Simulation summary

HSE03 predicts that LaIrGaN [P4/nmm] has a density of states within about 0.2 eV of the Fermi level of 0.251 states/eV per atom. HSE06 gives Mg2AlSn [I4/mmm] a bulk modulus of 51 GPa. vdW-DF3-opt1 predicts that TaPd [P4/nmm] has a density of states within about 0.2 eV of the Fermi level of 0.585 states/eV per atom and a mean Fermi velocity of 4.364 10⁵ m/s. r²SCAN predicts that CdZn7Se2Te6 [Pmm2] (-1.6% biaxial strain in the (010) plane) (remark: without LO-TO splitting) has a highest zone-center phonon frequency of 209 cm-1. Measurements on SnTe (Fm-3m) find a band gap of 0.18 eV (NaCl type, 300 K). MS2 gives rock-salt tin(II) telluride a theoretical band gap of 0.00 eV. HSE06+D3 predicts that C2HgN2Te2 [P21/c] has a mean distance from the Te site to its first shell of neighbours of 2.065 Å. PET-MAD-S 1.6 (machine-learned potential) predicts that InSbV2O8 [P2] (on the lattice of BiSbV2O8) (remark: without LO-TO splitting) has a highest zone-center phonon frequency of 908 cm-1. PET-OMAD-S+D3(BJ) (machine-learned potential) gives LiScCl4 [P2/m] a formation energy of -2.15 eV/atom. MACE-MPA-0 (machine-learned potential) gives TaNb6Zn [Pm-3] (remark: without LO-TO splitting) a highest zone-center phonon frequency of 220 cm-1. PET-OMat-S (machine-learned potential) predicts that Na2KPS4 [I-42m] has a lowest optical phonon at the zone centre (negative if imaginary) of 71.27 cm⁻¹. Experiment gives unstrained CdSe (P63mc) a volume of 28.05 Å³/atom (diffraction). optB88-vdW gives rock-salt cadmium selenide (+2% biaxial strain in the (001) plane) a volume of 24.2 Å³/atom. PBEsol predicts that NaBa2AgBr6 [R3] (remark: doubtful) has a hole mass (harmonic mean over directions) of 2.418 m_e.